{"formula": "Ga2Al2P3As", "sg": "Cm", "xc": "DFT (PBE)", "unit cell dimension a [Å]": 14.59, "unit-cell edge length b [Å]": 3.924, "lattice parameter c [Å]": 6.795, "ρ [g/cc]": 3.484, "mean nearest-neighbour distance [Å]": 2.395, "conventional unit cell angle β [deg]": 117.7}
{"formula": "MoTaSe3Te", "sg": "P3m1", "case": "Sb dopant on a Te site (SbTe), 1/4 substitution", "xc": "rev-vdW-DF2", "substitution energy E_sub [eV]": 0.54}
{"formula": "L10 NiFe(110) slab", "sg": "P4/mmm", "case": "8.7 Å thick layer", "xc": "DFT (r2SCAN)", "electronic DOS in a window of about ±0.2 eV centered on the Fermi energy [states/eV per atom]": 0.733, "spin polarisation of the electronic states near the Fermi level [%]": -61.48, "maximum spin magnetic moment on a single atom [μB]": 3.158}
{"formula": "ordered Si0.5Ge2.5N4", "sg": "I-4", "xc": "DFT (PBE)", "electron effective mass [mₑ]": 0.24}
{"formula": "La4BiSb", "sg": "I4mm", "xc": "DFT (PBE)", "V/N [A^3/atom]": 33.7}
{"formula": "ordered Ge0.75Si0.25", "sg": "P3m1", "xc": "optB88-vdW", "remark": "doubtful: it includes the strain energy of another functional's geometry", "ΔEf [eV/atom]": 0.04}
{"formula": "SnCsI2Cl", "sg": "P4/mmm", "xc": "PET-OMAD-S (machine-learned potential)", "incompressibility [GPa]": 19}
{"formula": "pyrite-type palladium diantimonide", "observed": "volume = 22.45 Å³/atom (diffraction)", "xc": "PET-OMat-S (machine-learned potential)", "V/N [A^3/atom]": 23.6}
{"formula": "WVSi4(010) slab", "sg": "Cmmm", "case": "3.9 Å thick layer", "xc": "DFT (PBE)", "theoretical Eg [eV]": 0.00}
{"formula": "Ru2VY(110) slab", "sg": "P4/mmm", "case": "6.5 Å thick layer", "xc": "DFT (PBEsol)", "γ_surf [J/m^2]": 1.79}
{"formula": "W2TiMoO8", "sg": "Cm", "case": "N substituting for O (site 6 of 8), 6.25% N", "xc": "DFT (PBEsol)", "electronic DOS in a window of about ±0.4 eV centered on the Fermi energy [states/eV per atom]": 0.235}
{"formula": "L12 PtFe3", "sg": "Pm-3m", "xc": "DFT (PBEsol)", "remark": "doubtful: it includes the strain energy of another functional's geometry", "ΔEf [eV/atom]": -0.04}